| Crystal | Space group | System | lab value | Method | Remark | Result |
|---|---|---|---|---|---|---|
| Al4PAs3 | Pmm2 | +1% biaxial strain in the (001) plane | - | PBEsol | - | maximum first-shell bond length around arsenic 2.474 angstrom; out-of-plane strain ε⊥ for the (001) orientation -1.033 % |
| Hf3Zr3Al2N2 | Amm2, no. 38 | - | - | PBEsol | - | theoretical Eg 0.00 eV |
| Mg3Zn5Te8 | Pm | - | - | PBE | - | theoretical Eg 1.42 eV |
| titanium nitride | - | - | bulk modulus 325 GPa (cubic) | CHGNet 0.3.0 (machine-learned potential) | - | incompressibility 252 GPa |
| GeSi11 | Cm, no. 8 | - | - | HSE06@PBE | - | theoretical Eg 1.15 eV |
| HfVAlC | P-3m1, no. 164 | ordered, space group P-3m1, 0% unlike pairs | - | r2SCAN | - | DOS within ~0.4 eV of EF 0.467 states/eV per atom |
| Bi2Sb2S3Te3 | R3m, no. 160 | (001)-plane biaxial strain: +3% | - | SevenNet-0+D3(BJ) (machine-learned potential) | - | elastic strain energy 9.143 meV atom⁻¹; mean biaxial stress (tension positive) 1.687 GPa |
| Ba3Mo2O7 | I4/mmm, no. 139 | (110)-plane biaxial strain: -3% | - | vdW-DF-cx | - | theoretical Eg 0.00 eV |
| wolframite-type scandium tantalate | - | - | - | PBE | - | E − E(P-4m2) -154.0 meV atom⁻¹ |
| BaMgHfZrO6 | Pmmm, no. 47 | - | - | PBEsol | - | electron effective mass 0.38 m0 |
| ZrSiC2 | R3m, no. 160 | uniaxially strained by +0.8% along [0001] | - | PBEsol | - | cell volume per atom 13.2 Å3/atom |
| ordered PbGe0.5Si2.5 | Cm, no. 8 | uniaxially strained by -3% along [010] | - | PBEsol | - | cell volume per atom 24.0 Å3/atom |
| LuGaPb | Imma | - | - | PBE | - | cell volume per atom 25.2 Å3/atom |
| ordered Sc0.8In0.2N | R-3m, no. 166 | - | - | LDA | - | cell volume per atom 11.2 Å3/atom |
| CsTlP2S6 | Imm2, no. 44 | - | - | PBE0@PBE | - | theoretical Eg 3.52 eV |
| RuNiSi4 | R-3m, no. 166 | external pressure of 2.5 GPa | - | PBEsol | - | unit-cell parameter a 3.840 angstrom; length of lattice vector c 19.31 angstrom; density ρ 5.496 g/cc; average nearest-neighbor distance ⟨dNN⟩ 2.339 angstrom; mean distance d_avg of the 8 nearest atoms from the Ni site 2.341 angstrom |
| HgZn3Se2Te2 | Pmm2, no. 25 | uniaxial strain ∥ [100]: +1.5%, transverse dimensions constant | - | PBEsol | doubtful: the gap is so narrow that the bands may be inverted | direction-averaged hole mass mh (harmonic mean) 0.087 m0 |
| Hf5Co4Ni | P4/mmm, no. 123 | (001)-plane biaxial strain: +1% | - | LDA | - | DOS within ~0.2 eV of EF 0.968 states/eV per atom; largest single-site spin moment (m_max) 0.000 Bohr magnetons |
| Sn2TeS2Se | - | sheet | - | PBE | - | theoretical Eg 0.00 eV |
| corundum-type gallium(III) oxide | - | +3% biaxial strain in (0001), no Poisson relaxation | - | LDA | - | direction-averaged hole mass mh (harmonic mean) 1.503 m0 |
| MgMnO2 | R-3m | - | - | PET-OMat-S (machine-learned potential) | not the ground state | cell volume per atom 10.6 Å3/atom |
| potassium cobalt fluoride | P4/mmm, no. 123 | external pressure of 1.5 GPa | KCoF3 (P4/mmm) at ambient pressure: ordered moment 3.33 μB (powder, for Co, neutron diffraction) | LDA | - | DOS within ~0.4 eV of EF 0.715 states/eV per atom; largest single-site spin moment (m_max) 2.567 Bohr magnetons |
| W2MoSi6 | C222, no. 21 | - | - | HSE06 | - | theoretical direct band gap 0.985 eV |
| NbSi2C3 | P3m1, no. 156 | (11-20)-plane biaxial strain: -3.6% | - | LDA | - | DOS within ~0.4 eV of EF 0.280 states/eV per atom; elastic strain energy 42.86 meV atom⁻¹; mean biaxial stress (tension positive) -16.61 GPa |
| Hf3SnSe8 | P-3m1, no. 164 | (0001)-plane biaxial strain: +1.6% | - | PBE+D3(BJ) | - | unit-cell parameter a 7.656 angstrom; length of lattice vector c 5.993 angstrom; density ρ 7.019 g/cc; average nearest-neighbor distance ⟨dNN⟩ 2.691 angstrom; minimum first-shell coordination distance d_min of Se 2.682 angstrom; maximum first-shell bond length around selenium 2.747 angstrom |
| MoZn3 | Pm-3m, no. 221 | - | - | PBE | doubtful | Fermi velocity averaged over the Fermi surface 4.528 10⁵ m/s |
| Fe3NiP2 | Pmc2_1, no. 26 | - | - | PBE | - | total magnetic moment per atom 0.56 μB per atom |
| ZnI2O6 | P2_1, no. 4 | (001)-plane biaxial strain: +1.5% | - | AM05 | doubtful: it relaxed to a cell whose proportions differ from the given one's by over 8% | elastic strain energy 1.473 meV atom⁻¹; mean biaxial stress (tension positive) 1.032 GPa |
| NbCoSi | P-62m, no. 189 | [0001]–[1-100] shear strain: +3.38% | - | r2SCAN | - | DOS within ~0.2 eV of EF 0.750 states/eV per atom; elastic strain energy 7.351 meV atom⁻¹; shear stress τ 5.260 GPa |
| Sr2GaSbO6 | Fm-3m | - | - | HSE06@PBE | - | theoretical direct band gap 2.805 eV |
| nickel(II) oxide | Cmc2_1, no. 36 | - | - | PBE | - | total magnetic moment per atom 0.00 μB per atom |
| zincblende boron phosphide | F-43m, no. 216 | - | shear modulus 136 GPa, Young's modulus 324 GPa, C11 315 GPa (cubic, single crystal, 298 K), C12 100 GPa (293 K), C44 160 GPa (293 K) | rev-vdW-DF2 | - | G_VRH 162.8 GPa; Hill Young's modulus EH 366.1 GPa; elastic stiffness constant C11 340.2 GPa; elastic stiffness constant C12 73.68 GPa; elastic stiffness constant C44 186.1 GPa |